Relaxed structures from a DFT study of interstitial N in Al2O3 (R-3c)

They can include metastable forms, forms that only their symmetry keeps from distorting, and reference structures, such as a clean host or a free molecule. Many lattices were held, and may come from another functional.

A supercell with the defect (32 Al, 1 N and 48 O atoms, charge +3), relaxed in r2SCAN:
81
Lattice="-4.7539 -8.2341 0 -9.5079 0 0 -4.7539 -2.7447 -8.6536" pbc="T T T"
Al -14.255 -8.152 -8.4
Al -9.51 -8.234 -8.41
Al -11.962 -4.151 -8.4
Al -7.066 -4.165 -8.4
Al -9.511 -2.745 -8.095
O -8.617 -9.613 -7.58
O -13.315 -9.531 -7.635
O -15.892 -8.384 -7.559
O -11.151 -8.317 -7.58
O -8.762 -6.77 -7.58
O -13.512 -6.717 -7.563
O -10.942 -5.452 -7.559
O -6.197 -5.525 -7.563
O -8.731 -4.29 -7.635
O -13.575 -4.223 -7.563
O -11.24 -2.645 -7.634
O -6.449 -2.629 -7.56
Al -7.112 -6.896 -6.732
Al -11.868 -6.827 -6.732
Al -4.796 -2.745 -6.732
Al -16.689 -9.64 -6.315
Al -11.893 -9.549 -6.315
Al -9.457 -5.513 -6.315
Al -14.264 -5.489 -6.232
N -9.51 -2.746 -5.959
O -10.276 -9.725 -5.421
O -7.837 -8.154 -5.422
O -12.617 -8.12 -5.415
O -15.17 -6.894 -5.401
O -10.416 -6.825 -5.421
O -12.593 -5.574 -5.401
O -7.857 -5.604 -5.414
O -5.52 -4.002 -5.401
O -12.811 -2.748 -5.414
O -14.974 -9.892 -5.335
O -10.099 -3.906 -5.336
O -8.208 -2.676 -5.335
Al -9.51 -8.234 -4.648
Al -14.202 -8.169 -4.509
Al -7.109 -4.202 -4.51
Al -11.973 -4.095 -4.51
Al -7.123 -6.895 -4.092
Al -11.863 -6.835 -4.092
Al -4.79 -2.737 -4.092
Al -9.51 -2.744 -3.691
O -10.966 -8.229 -3.264
O -8.778 -6.975 -3.263
O -4.033 -1.262 -3.264
O -6.212 -8.273 -3.249
O -13.517 -6.96 -3.24
O -11.125 -5.357 -3.249
O -6.404 -5.398 -3.24
O -8.56 -4.14 -3.2
O -3.855 -4.107 -3.241
O -11.194 -2.869 -3.199
O -6.438 -2.836 -3.248
O -8.777 -1.223 -3.2
Al -9.481 -5.512 -2.385
Al -4.756 -5.489 -2.411
Al -2.413 -1.385 -2.385
Al -7.127 -1.336 -2.385
Al -9.51 -8.234 -2.087
Al -14.274 -8.22 -1.891
Al -11.894 -4.132 -1.891
Al -7.116 -4.115 -1.891
O -12.624 -8.356 -1.095
O -5.487 -6.747 -1.088
O -12.809 -5.494 -1.088
O -8.057 -5.477 -1.094
O -10.23 -4.246 -1.076
O -5.479 -4.229 -1.088
O -7.851 -2.62 -1.076
O -3.094 -2.637 -1.095
O -10.448 -1.371 -1.076
O -7.966 -8.324 -1
O -10.205 -6.856 -0.998
O -5.604 -1.291 -0.999
Al -11.946 -6.865 -0.266
Al -7.106 -6.809 -0.266
Al -4.724 -2.794 -0.266
Al -9.51 -2.745 -0.214

A supercell with the defect (64 Al, 1 N and 96 O atoms, charge +3), relaxed in r2SCAN:
161
Lattice="9.5079 -5.4894 -4.3268 0 10.9788 -4.3268 9.5079 5.4894 4.3268" pbc="T T T"
O 7.83 5.603 -7.552
O 10.428 6.864 -7.568
Al 9.504 5.491 -6.73
Al 7.136 6.911 -6.313
Al 11.88 6.853 -6.251
Al 9.5 2.748 -6.246
O 8.782 -1.485 -5.408
O 11.151 0.121 -5.385
O 8.579 1.379 -5.401
O 11.157 2.644 -5.404
O 6.394 2.659 -5.411
O 8.749 4.23 -5.407
O 13.523 4.23 -5.402
O 10.946 5.493 -5.406
O 8.742 6.745 -5.412
O 13.528 6.748 -5.409
O 6.385 8.324 -5.411
O 11.169 8.348 -5.404
O 3.847 9.578 -5.407
O 8.577 9.597 -5.409
O 6.052 5.557 -5.328
O 4.046 6.579 -5.328
O 13.428 9.688 -5.297
Al 9.499 0.003 -4.565
Al 11.874 4.129 -4.561
Al 9.484 8.22 -4.568
Al 14.305 8.176 -4.598
Al 7.165 4.039 -4.5
Al 4.804 8.301 -4.5
Al 9.519 -2.739 -4.089
Al 7.13 1.35 -4.077
Al 11.873 1.377 -4.072
Al 9.503 5.49 -4.085
Al 14.262 5.476 -4.089
Al 2.379 9.601 -4.085
Al 7.151 9.615 -4.077
Al 11.816 9.558 -4.091
Al 16.715 9.569 -4.091
Al 14.262 10.978 -3.784
Al 4.754 5.489 -3.665
O 7.864 -2.837 -3.256
O 10.221 -1.262 -3.253
O 15.19 4.13 -3.253
O 7.823 5.375 -3.273
O 15.005 6.959 -3.256
O 3.318 8.203 -3.273
O 15.046 9.431 -3.306
O 12.531 11.073 -3.306
O 12.624 -2.838 -3.216
O 5.49 -1.238 -3.244
O 8.051 0 -3.242
O 12.804 -0.013 -3.246
O 5.483 1.263 -3.24
O 10.233 1.262 -3.24
O 14.981 1.268 -3.246
O 7.856 2.84 -3.227
O 12.624 2.837 -3.216
O 5.693 4.081 -3.183
O 10.425 4.117 -3.244
O 3.066 5.379 -3.183
O 12.616 5.377 -3.241
O 17.369 5.378 -3.242
O 0.731 6.971 -3.24
O 5.504 7.006 -3.183
O 10.235 6.976 -3.247
O 8.049 8.232 -3.24
O 17.577 8.215 -3.243
O 12.824 8.257 -3.225
O 0.726 9.492 -3.247
O 5.498 9.5 -3.227
O 10.212 9.489 -3.243
O 3.107 11.086 -3.244
O 7.86 11.088 -3.242
O 5.676 12.347 -3.24
Al 7.132 -1.353 -2.4
Al 11.838 -1.368 -2.425
Al 4.745 2.702 -2.37
Al 9.514 2.738 -2.402
Al 14.29 2.782 -2.425
Al 2.346 6.89 -2.37
Al 7.172 6.874 -2.37
Al 11.89 6.864 -2.403
Al 16.656 6.85 -2.4
Al 4.756 10.986 -2.402
Al 9.491 10.969 -2.4
Al 14.262 -0.001 -2.067
Al 14.303 8.204 -1.987
Al 11.84 12.33 -1.987
Al 4.755 -0.01 -1.919
Al 9.487 0.001 -1.929
Al 2.353 4.117 -1.871
Al 7.143 4.095 -1.871
Al 11.881 4.125 -1.924
Al 16.651 4.134 -1.929
Al 9.516 8.238 -1.919
Al 4.767 8.254 -1.871
Al 7.141 12.332 -1.929
N 14.262 10.978 -1.626
O 1.655 -0.13 -1.08
O 6.401 -0.122 -1.074
O 11.143 -0.132 -1.112
O 4.017 1.477 -1.077
O 8.78 1.485 -1.082
O 1.46 2.734 -1.076
O 6.205 2.734 -1.058
O 10.966 2.75 -1.082
O 15.708 2.767 -1.112
O 4.025 4.005 -1.081
O 8.787 4.014 -1.076
O 13.531 3.993 -1.077
O 6.404 5.598 -1.081
O 11.17 5.614 -1.08
O 15.909 5.613 -1.082
O 3.835 6.862 -1.081
O 8.597 6.856 -1.077
O 13.356 6.896 -1.085
O 6.415 8.122 -1.058
O 11.175 8.148 -1.081
O 8.79 9.72 -1.074
O 6.209 10.977 -1.082
O 10.991 10.973 -1.084
O 8.793 12.235 -1.082
O 6.428 13.832 -1.112
O 11.181 13.804 -1.085
O 15.796 -0.078 -0.971
O 13.562 1.367 -0.97
O 13.672 9.82 -1.002
Al 11.814 1.363 -0.271
Al 16.667 1.437 -0.272
Al 4.754 5.489 -0.272
Al 2.372 1.356 -0.234
Al 7.133 1.362 -0.238
Al 9.524 5.492 -0.234
Al 14.263 5.516 -0.241
Al 7.139 9.612 -0.238
Al 11.801 9.615 -0.173
Al 9.532 13.709 -0.241
Al 9.497 2.75 0.238
Al 14.256 2.828 0.236
Al 11.889 6.865 0.242
Al 9.49 10.991 0.249
Al 4.756 2.731 0.255
Al 7.142 6.869 0.255
O 15.21 1.451 1.021
O 10.41 1.366 1.071
O 7.867 2.62 1.074
O 12.625 2.606 1.102
O 5.494 4.232 1.08
O 10.235 4.225 1.086
O 8.031 5.489 1.111
O 12.81 5.488 1.08
O 10.239 6.753 1.083
O 7.862 8.347 1.087
O 12.63 8.377 1.054
O 10.417 9.616 1.1
Al 7.15 4.073 1.902
Al 11.886 4.111 1.924
Al 9.5 8.231 1.924
Al 9.518 5.488 2.402
O 8.579 4.125 3.25
O 8.785 6.968 3.244

A supercell with the defect (32 Al, 1 N and 48 O atoms, charge +3), relaxed in HSE06:
81
Lattice="-4.7509 -8.2288 0 -9.5018 0 0 -4.7509 -2.7429 -8.6486" pbc="T T T"
Al -9.501 -8.23 -8.397
Al -14.244 -8.148 -8.389
Al -7.058 -4.163 -8.39
Al -11.952 -4.15 -8.39
Al -9.502 -2.744 -8.052
O -8.609 -9.609 -7.569
O -13.302 -9.524 -7.626
O -11.141 -8.313 -7.569
O -8.754 -6.767 -7.569
O -13.501 -6.714 -7.552
O -6.19 -5.523 -7.552
O -8.721 -4.292 -7.626
O -13.563 -4.221 -7.551
O -11.232 -2.644 -7.625
O -15.879 -8.381 -7.547
O -10.931 -5.449 -7.547
O -6.444 -2.629 -7.548
Al -7.104 -6.894 -6.723
Al -11.857 -6.823 -6.723
Al -4.791 -2.745 -6.723
Al -16.677 -9.636 -6.305
Al -11.882 -9.542 -6.305
Al -9.447 -5.513 -6.306
Al -14.252 -5.487 -6.22
N -9.501 -2.746 -5.933
O -10.268 -9.72 -5.411
O -7.829 -8.151 -5.411
O -12.606 -8.116 -5.405
O -15.157 -6.893 -5.39
O -10.406 -6.822 -5.411
O -12.581 -5.57 -5.39
O -7.849 -5.602 -5.404
O -5.515 -4 -5.391
O -12.8 -2.747 -5.404
O -14.955 -9.903 -5.334
O -10.079 -3.891 -5.334
O -8.219 -2.674 -5.334
Al -9.501 -8.231 -4.638
Al -14.188 -8.164 -4.499
Al -7.102 -4.203 -4.5
Al -11.965 -4.093 -4.499
Al -7.115 -6.894 -4.081
Al -11.851 -6.831 -4.081
Al -4.787 -2.736 -4.082
Al -9.501 -2.743 -3.663
O -10.955 -8.223 -3.255
O -8.769 -6.973 -3.254
O -4.029 -1.262 -3.255
O -6.203 -8.271 -3.242
O -13.505 -6.956 -3.232
O -11.115 -5.351 -3.242
O -6.397 -5.397 -3.232
O -8.551 -4.14 -3.19
O -3.851 -4.105 -3.232
O -11.186 -2.868 -3.19
O -6.434 -2.836 -3.241
O -8.767 -1.222 -3.191
Al -9.473 -5.513 -2.377
Al -4.75 -5.487 -2.404
Al -2.411 -1.384 -2.377
Al -7.117 -1.336 -2.377
Al -9.501 -8.23 -2.072
Al -14.262 -8.216 -1.881
Al -11.884 -4.131 -1.881
Al -7.109 -4.114 -1.881
O -12.613 -8.352 -1.088
O -5.481 -6.744 -1.081
O -12.798 -5.492 -1.08
O -8.049 -5.474 -1.088
O -10.22 -4.243 -1.069
O -5.472 -4.227 -1.08
O -7.845 -2.62 -1.07
O -3.089 -2.637 -1.088
O -10.437 -1.373 -1.069
O -7.954 -8.321 -0.995
O -10.196 -6.849 -0.994
O -5.601 -1.295 -0.994
Al -11.934 -6.863 -0.263
Al -7.101 -6.807 -0.263
Al -4.718 -2.792 -0.263
Al -9.501 -2.744 -0.206

A supercell with the defect (32 Al, 1 N and 48 O atoms, charge +3), relaxed in PBEsol:
81
Lattice="-4.7727 -8.2666 0 -9.5455 0 0 -4.7727 -2.7555 -8.6721" pbc="T T T"
Al -9.545 -8.268 -8.418
Al -14.308 -8.186 -8.409
Al -12.006 -4.168 -8.409
Al -7.092 -4.182 -8.41
Al -9.545 -2.757 -8.087
O -8.646 -9.652 -7.59
O -13.362 -9.568 -7.638
O -15.953 -8.421 -7.569
O -11.193 -8.353 -7.589
O -8.795 -6.796 -7.589
O -13.564 -6.743 -7.573
O -10.98 -5.474 -7.57
O -6.216 -5.549 -7.574
O -8.761 -4.311 -7.638
O -13.627 -4.242 -7.573
O -11.285 -2.656 -7.637
O -6.474 -2.639 -7.57
Al -11.911 -6.856 -6.744
Al -7.138 -6.925 -6.744
Al -4.812 -2.757 -6.744
Al -16.751 -9.679 -6.318
Al -11.937 -9.589 -6.317
Al -9.492 -5.536 -6.318
Al -14.318 -5.512 -6.236
N -9.545 -2.759 -5.962
O -10.313 -9.767 -5.426
O -12.662 -8.151 -5.42
O -7.864 -8.187 -5.426
O -15.229 -6.924 -5.407
O -10.457 -6.853 -5.425
O -12.638 -5.598 -5.407
O -7.884 -5.63 -5.419
O -5.539 -4.017 -5.408
O -12.862 -2.76 -5.419
O -15.029 -9.942 -5.34
O -10.13 -3.917 -5.341
O -8.246 -2.685 -5.34
Al -9.545 -8.268 -4.654
Al -14.256 -8.205 -4.517
Al -7.136 -4.218 -4.518
Al -12.015 -4.112 -4.517
Al -11.907 -6.863 -4.091
Al -7.147 -6.923 -4.091
Al -4.806 -2.75 -4.091
Al -9.545 -2.756 -3.672
O -11.005 -8.262 -3.265
O -6.231 -8.308 -3.252
O -8.81 -7.005 -3.265
O -11.167 -5.375 -3.251
O -6.463 -2.85 -3.251
O -4.047 -1.266 -3.266
O -13.568 -6.99 -3.24
O -6.428 -5.42 -3.24
O -8.587 -4.162 -3.2
O -3.866 -4.124 -3.24
O -11.241 -2.882 -3.199
O -8.807 -1.223 -3.2
Al -9.517 -5.538 -2.386
Al -4.772 -5.512 -2.413
Al -2.422 -1.389 -2.386
Al -7.149 -1.343 -2.386
Al -9.545 -8.268 -2.08
Al -14.325 -8.253 -1.885
Al -11.94 -4.149 -1.885
Al -7.141 -4.135 -1.885
O -12.668 -8.393 -1.089
O -5.505 -6.773 -1.084
O -12.86 -5.517 -1.083
O -8.089 -5.501 -1.088
O -10.267 -4.265 -1.075
O -5.497 -4.249 -1.084
O -7.88 -2.631 -1.075
O -3.103 -2.646 -1.089
O -10.487 -1.378 -1.075
O -7.992 -8.36 -0.995
O -10.242 -6.882 -0.993
O -5.626 -1.299 -0.994
Al -11.989 -6.893 -0.262
Al -7.132 -6.839 -0.262
Al -4.74 -2.806 -0.263
Al -9.545 -2.757 -0.212
